Computed values

Formula, Space group, System, Functional, Remark, Result, measured
AlYSi, Cmcm, -, PET-OMat-S (machine-learned potential), -, volume 20 Å³ per atom, volume 19.57 Å³/atom (diffraction)
AuBr, -, "I substituting for Br in a sheet, 1 in 18", PBEsol+D3(BJ), doubtful, electron affinity 3.2 eV, -
Sn3ZnO4, I4mm, "sheet, 1 layer", PBE0@PBE, doubtful, electron affinity 2.1 eV, -
AlInN2, R3m, "Pb-on-Al substitution (Pb(Al)), 1 out of 7", GGA-PBEsol, -, largest spin moment on one atom 0.145 μB, -
Ga2SeS, R3m, "freestanding sheet, 1-layer-thick film", PBEsol+D3(BJ), doubtful: it includes the strain energy of another functional's geometry, formation energy -0.5 eV per atom, -
FePTe3, -, freestanding sheet, RPBE, -, ionization potential 4.6 eV, -
(010)-oriented AlCo2Ir surface, Immm, t_film = 8.2 Å, GGA-PBEsol, -, density of states within about 0.2 eV of the Fermi level 1.084 states/eV per atom; spin polarisation near the Fermi level -48.17 %; largest spin moment on one atom 1.649 μB, -
ZnPtAs2, R3m, "(11-20) surface, 6.0 Å film", GGA-PBE, doubtful: it includes the strain energy of another functional's geometry, surface energy 0.3 J/m², -
Nb3TaP3N, Pm, -, GGA-PBEsol, -, volume 14 Å³ per atom, -
(100)-oriented GaZr2 surface, I4/mcm, t_film = 6.6 Å, GGA-PBEsol, -, density of states within about 0.2 eV of the Fermi level 1.263 states/eV per atom, -
ZnTaB4, Pmmm, "C-on-B substitution (C(B)) (site 2 of 2), x_C = 12.5%", GGA-PBE, -, density of states within about 0.4 eV of the Fermi level 0.213 states/eV per atom, -
WNb2CN2, P3m1, "O-on-N substitution (O(N)) (next to 6 Nb), 1 out of 8", GGA-PBEsol, -, substitution energy -1.2 eV, -
titanium(IV) oxide (TiO2), P3_221, -, rigid-ion Morse (force field), -, volume 19 Å³ per atom, TiO2 (P42/mnm): volume 10.39 Å³/atom (diffraction)
LaRu2Si2, I4/mmm, "neutral Ru vacancy, 25-atom cell", GGA-PBEsol, -, density of states within about 0.4 eV of the Fermi level 0.563 states/eV per atom, -
WSSe, -, "neutral vacancy on the S sublattice (V(S)) in a sheet, supercell of 36 atoms", GGA-PBE, doubtful, ionization potential 5.7 eV, -
Pt3TiSi4, Pm, "Ge-on-Si substitution (Ge(Si)) (site 1 of 4), 1 out of 16", SevenNet-l3i5 (machine-learned potential), -, substitution energy 0.2 eV, -
rhombohedral moly disulfide, -, "freestanding sheet, N = 2 layers", r2SCAN+rVV10, doubtful, electron affinity 4.3 eV, MoS2 (P63/mmc): electron affinity 4 eV
Sn2SSe3, Pm, "sheet, 1 layer", HSE06 hybrid DFT, doubtful, electron affinity 5.2 eV, -
cadmium monosulfide (CdS), I4/mmm, "Al-on-Cd substitution (Al(Cd)), doped at 1 in 16, biaxially strained by +3% in the (001) plane", SCAN, doubtful: it includes the strain energy of another functional's geometry, substitution energy -0.6 eV, -
(100)-oriented SnRh2Ir surface, I4/mmm, t_film = 4.0 Å, GGA-PBE, -, density of states within about 0.2 eV of the Fermi level 1.170 states/eV per atom, -
Ni2GeSi, Pmc21, -, PET-OMat-S (machine-learned potential), -, shear modulus (Hill average) 55.95 GPa; Young's modulus (Hill average) 149.0 GPa, -
(010)-oriented InScY2N4 surface, C2/m, t_film = 6.7 Å, GGA-PBEsol, -, electron affinity 2.9 eV, -
VHfS4, C2/m, "freestanding sheet, N = 2 layers", r2SCAN meta-GGA, -, net magnetic moment 0.2 μB per atom, -
GaInSe2, P6_3mc, -, SevenNet-l3i5+D3(BJ) (machine-learned potential), -, elastic constant C44 6.88 GPa, -
Zn2PI, R3m, "freestanding sheet, N = 4 layers", PBE+D3(BJ), -, cleavage energy 0.3 J/m², -
AlAs, -, "(001) film, about 8 Å thick, with In for the outermost Al", PW91, -, density of states within about 0.2 eV of the Fermi level 0.408 states/eV per atom, -
Zn2SSe, P3m1, "(11-20) surface, 5.8 Å film", HSE06@PBE, -, calculated smallest direct gap 3.612 eV, -
InSc2Y2N5, R-3m, "neutral vacancy on the Sc sublattice (V(Sc)), supercell of 30 atoms", GGA-PBEsol, "doubtful: the moment doesn't fit the electron count, so bands are partly filled on this k-mesh", net spin moment of the cell 1.871 μB; largest spin moment on one atom 0.195 μB, -
Re2YSiB, Cmcm, -, MACE-MPA-0 (machine-learned potential), -, formation energy -0.5 eV per atom, -
4H-carborundum, P6_3mc, "neutral vacancy on the C sublattice (V(C)) (site 2 of 2), supercell of 72 atoms", r2SCAN meta-GGA, -, mean outward shift of the defect site's first shell of neighbours -0.019 Å; largest shift of a host atom 0.033 Å, -
HfZrPb2O6, P4mm, -, GGA-PBE, -, lattice constant a 4.155 Å; lattice constant c 8.533 Å; density 8.793 g/cm³; mean distance to the nearest neighbour 2.153 Å; mean distance from Hf to its 6 nearest neighbours 2.102 Å, -
3R-MoSSe, R3m, -, SCAN, -, calculated smallest direct gap 1.746 eV, -